Calculated properties

Calculations on ScAg2Si2 [I4/mmm] with r2SCAN (remark: without LO-TO splitting) yield a highest optical phonon frequency at Γ of 532 cm-1.
With r2SCAN, we obtain for MgInGaTe4 [I-4] (remark: without LO-TO splitting) a highest optical phonon frequency at Γ of 250 cm-1.
Calculations on MgPtIn [F-43m] with r2SCAN (remark: without LO-TO splitting) yield a highest optical phonon frequency at Γ of 232 cm-1.
With LDA, we obtain for BaZrF6 [Cmme] (remark: doubtful: it relaxed to a cell whose proportions differ from the given one's by over 8%; without LO-TO splitting) a highest optical phonon frequency at Γ of 567 cm-1.
With r2SCAN+D3(BJ), we obtain for Cu2SnCl6 [R3] (+1.5% biaxial strain parallel to (0001)) (remark: without LO-TO splitting) a highest optical phonon frequency at Γ of 288 cm-1.
Calculations on TaV2Ga [P4/mmm] with PET-OMAD-S (machine-learned potential) (remark: without LO-TO splitting) yield a highest optical phonon frequency at Γ of 263 cm-1.
Calculations on Sn2Ge4SiC [Fmm2] with GFN1-xTB (tight binding) (remark: without LO-TO splitting) yield a highest optical phonon frequency at Γ of 505 cm-1.
With PET-OMat-S (machine-learned potential), we obtain for WCo3Al2 [P4/mmm] (remark: without LO-TO splitting) a highest optical phonon frequency at Γ of 377 cm-1.
Calculations on Cs2MoOF5 [I4mm] (-3.6% biaxial strain in the (001) plane) with PBEsol (remark: without LO-TO splitting) yield a highest optical phonon frequency at Γ of 931 cm-1.
Calculations on MgO [P42/mnm] with SOGGA (remark: without LO-TO splitting) yield a highest optical phonon frequency at Γ of 606 cm-1. In experiments on MgO (rocksalt, Fm-3m), the highest zone-centre phonon is 396.5 cm⁻¹ (single crystal, 295 K, infrared reflectance).
With r2SCAN, we obtain for BAl6P6As [R3m] (remark: without LO-TO splitting) a highest optical phonon frequency at Γ of 710 cm-1.
With PET-OMAD-S (machine-learned potential), we obtain for CsLiSe [P-6m2] (remark: without LO-TO splitting) a highest optical phonon frequency at Γ of 330 cm-1.
With r2SCAN, we obtain for MgHg5ZnTe7 [R3m] (remark: without LO-TO splitting) a highest optical phonon frequency at Γ of 260 cm-1.
With SevenNet-l3i5 (machine-learned potential), we obtain for SrZrPb2O7 [C2] (remark: without LO-TO splitting) a highest optical phonon frequency at Γ of 669 cm-1.
With HSE06, we obtain for La3PS2 [Immm] (keeping the Y3PS2 lattice) (remark: without LO-TO splitting) a highest optical phonon frequency at Γ of 351 cm-1.
With rev-vdW-DF2, we obtain for AuPS2 [Pm] ((100) plane strained biaxially by +2%, remaining dimensions unchanged) (remark: without LO-TO splitting) a highest optical phonon frequency at Γ of 552 cm-1.